Simulation summary

crystal & space group & system & functional & remark & result & experimental value \\
\hline
vanadium gallium nitride (V3Ga2N) & P4132, cubic & - & DFT-r2SCAN & - & bulk modulus B_0 215 GPa & - \\
Sc-Pt compound Sc3Pt2 & I4/mmm, tetragonal & - & r2SCAN+rVV10 & - & E_f -1.04 eV per atom & - \\
ordered Hf0.5Zr2.5Si2 & P4/m, tetragonal & - & the Boltzmann equation for a metal (on r2SCAN's electron-phonon coupling, with PBEsol's spin-orbit correction) & - & electron mean free path at 300 K 4.51 nm; phonon contribution to the electrical resistivity at 300 K at the r2SCAN level, with any spin-orbit coupling (SOC) correction included 37.25 μΩ·cm; r2SCAN resistivity of a square wire of width 8 nm at 300 K, including any spin-orbit correction 44.5 μΩ·cm; electron Drude lifetime τ_D at T = 300 K from r2SCAN, with spin–orbit correction if any 11.6 fs; ratio of worst-direction to best-direction resistivity in r2SCAN, after any SOC correction 1.31; electrical resistivity due to phonon scattering at 300 K in the direction of highest conductivity (r²SCAN plus any spin-orbit coupling correction) 31.34 μΩ·cm & - \\
strontium iridium germanide (Sr2Ir2Ge) & Immm, orthorhombic & - & DFT-r2SCAN & - & spin polarization of the current (negative for minority spin) 0.00 %; min. plasma freq. over all directions 1.88 eV; free-carrier plasma frequency along the direction where it is highest 5.13 eV; electron mean free path–resistivity product λρ_0 15.6 10⁻¹⁶ Ω m²; resistivity–mean free path product along the most favorable axis 10.4 10⁻¹⁶ Ω m²; resistivity times electron mean free path along the axis where the product is largest 58.5 10⁻¹⁶ Ω m² & - \\
indium selenide (InSe2) & P21/c, monoclinic & - & r2SCAN+rVV10 & - & V/N 25.9 Å³/atom & - \\
SnHgAg2Te2Se2 & C2, monoclinic & - & r2SCAN+rVV10 & - & net magnetic moment μ 0.00 μ_B/atom & - \\
calcium tantalum molybdenum oxide (Ca2TaMoO6) & P21/c, monoclinic & temperature: 300 & r2SCAN+U & - & four-phonon scattering fraction for heat-carrying modes at 300 K from the Boltzmann transport equation with r2SCAN+U 7.5 %; mean free path at which the normalized cumulative κ_ph reaches 0.5 at 300 K in r²SCAN+U BTE calculations 38.9 nm; gain in phonon thermal conductivity at 300 K with a single isotope per element (r2SCAN with a Hubbard U) 0.44 % & - \\
ordered Mg0.8Cd0.2Se(210) surface & I-4, tetragonal & - & r2SCAN+rVV10 & - & VBM depth below vacuum 6.38 eV & - \\
Sc5AsTe5 & C2/m & - & r2SCAN+rVV10, with independent particles & - & imaginary part of the film's refractive index at 193 nm 1.79; n (film, λ = 193 nm) 1.93 & - \\
ordered InSe0.75S0.25 & Cm, monoclinic & temperature: 600, bands: hse06, carriers: holes, doping: 19 & r2SCAN's bands fitted to HSE06's (with spin-orbit coupling) & - & E_g of the adopted band structure in HSE06 with spin-orbit interaction 1.27 eV & - \\
zirconium selenide (ZrSe2) & P-3m1, trigonal & - & r2SCAN+rVV10 & - & BTE-calculated LTC along the a axis at 300 K using r2SCAN 10.99 W/mK; lattice thermal conductivity along the b axis at 300 K (BTE, r2SCAN) 10.99 W/mK; lattice thermal conductivity along the c axis at 300 K (BTE, r2SCAN) 2.21 W/mK; phonon mean-free-path at a normalised accumulated thermal conductivity of 0.5 at 300 K (Peierls–Boltzmann equation, r²SCAN) 52.7 nm; lattice contribution to the thermal conductivity at 300 K (directional average, single isotope per element, r2SCAN + BTE) 8.20 W/mK; four-phonon contribution to the total scattering rate of heat-carrying phonons at 300 K (BTE, r2SCAN) 7.0 % & - \\
MoPt2-type Pt2W & - & - & DFT-r2SCAN & - & calculated band gap 0.00 eV & - \\
Ba7Bi3O2 & I4/mmm & - & r2SCAN+rVV10 & - & bulk modulus B_0 38 GPa & - \\
B4 MgO(11-20) surface & - & - & DFT-r2SCAN & - & surface energy 1.55 J m-2 & MgO (Fm-3m): surface energy = 1.2 J/m² (single crystal, solid-vapour) \\
zirconium cobalt hydride (ZrCoH3) & Cmcm, orthorhombic & - & r2SCAN+DMFT at 600 K with a fixed double counting & - & visible light transmittance of a 10 nm metal film (DMFT) 30 %; energy gap of the paramagnetic phase in the DMFT optical-response calculation 0.0 eV; ratio of DMFT to DFT optical spectral weight up to 0.5 eV 77 %; α_DMFT(λ = 5000 nm) 30.5 per μm; reflectance at a wavelength of 5000 nm from dynamical mean-field theory 87 %; flat-surface solar absorptivity calculated by DMFT 52.6 % & - \\
cesium copper oxide (CsCuO) & Cmcm, orthorhombic & (100) surface plane & DFT-r2SCAN & - & surface energy 0.25 J m-2 & - \\
chalcopyrite AlAgS2 & I-42d, tetragonal & - & DFT-r2SCAN & - & V/N 21.2 Å³/atom & volume = 20.80 Å³/atom (diffraction) \\
barium strontium antimonide (Ba2SrSb2) & P21/c, monoclinic & (210) surface plane & r2SCAN+rVV10 & - & surface energy 0.64 J m-2 & - \\
BaTb2Se4 & Pnma & - & DFT-r2SCAN & - & bulk modulus B_0 55 GPa & - \\
LiSc3Ru2 & P-3m1 & spin-orbit: if heavy & anisotropic Eliashberg theory in r2SCAN & - & anisotropic Eliashberg Tc with the r2SCAN functional (incl. SOC correction, if any) 0.0 K & - \\
ruthenium boride (Ru2B3) & P63/mmc, hexagonal & - & DFT-r2SCAN & - & ρ_calc 8.32 g/cc; energy above the lowest-energy combination of other phases -28 meV atom⁻¹; energy of cohesion 6.57 eV per atom; N(E_F) 0.19 per eV per atom & density = 8.32 g/cm³ (hexagonal, theoretical density) \\
ordered Mg0.75Zn0.25Te & I-42m, tetragonal & temperature: 300 & Boltzmann equation in r2SCAN+rVV10 & - & average κ_lat (r2SCAN+vdW, 300 K) 11.09 W/mK; smallest eigenvalue of the κ_L tensor at 300 K (r2SCAN-BTE) 10.94 W/mK; ratio of maximum to minimum directional lattice thermal conductivity at 300 K from the Boltzmann transport equation with the r2SCAN functional 1.02; mean relative phonon linewidth at 300 K (BTE, r2SCAN) 0.96 %; proportion of κ_L due to wave-like phonon tunnelling at 300 K (Boltzmann equation, r2SCAN) 0.86 % & - \\
SnP2Se6 & R3 & carriers: holes & DFT-HSE06 & - & hole effective mass along the lightest direction (HSE06, no SOC) 0.60 m_e; assured HSE06 hole DOS effective mass without spin-orbit coupling 3.74 m_e; N_v*K* for holes (HSE06 without SOC) 8.5; assured p-type complexity factor (non-SOC HSE06) 8.5; smallest same-k energy spacing of the two uppermost valence bands near the band edge in HSE06 without spin-orbit interaction 0.15 eV & - \\
Cd2MgSe2S & Cmc21, orthorhombic & - & DFT-r2SCAN & - & r2SCAN electron-phonon coupling constant λ at a doping of 0.1 electrons per atom 1.59; logarithmic average phonon frequency ω_log at a doping of 0.1 electrons per atom in r2SCAN 5.6 meV; anisotropic T_c at a doping of 0.1 electrons per atom (r2SCAN) 9.0 K; SC transition temperature (r2SCAN, electron-doped, 0.1 e⁻/atom) 8.7 K & - \\
gold silicide (AuSi) & Cmcm, orthorhombic & - & DFT-PBEsol & - & rigidity modulus 28 GPa; E-modulus 73 GPa & - \\
Nb-Mn compound NbMn2 & P63/mmc, hexagonal & (10-10) surface plane & DFT-r2SCAN & - & surface energy 2.24 J m-2 & - \\
Ta-Al compound Ta3Al & Pm-3n, cubic & (221) surface plane & DFT-r2SCAN & - & WF 3.98 eV & - \\
Ca5CdO6 & C2/m & - & DFT-r2SCAN & - & net magnetic moment μ 0.00 μ_B/atom & - \\
double perovskite WCa3O6 & - & gap: G0W0, wavelength: 365, pitch: 164, height: 292 & r2SCAN with the gap of G₀W₀@r2SCAN, with independent particles & - & n (film, λ = 365 nm) 2.09; imaginary part of the film's refractive index at 365 nm 0.00 & - \\
lithium rhenium nitride (Li5ReN4) & Pmmn, orthorhombic & - & r2SCAN+rVV10 & - & E_f -0.81 eV per atom & - \\
DyNi2In & Pmma & - & r2SCAN+rVV10 & 4f levels left out & calculated band gap 0.00 eV & - \\
Y4Pd3Ga16 & P4/mmm & - & DFT-r2SCAN & - & bulk modulus B_0 91 GPa & - \\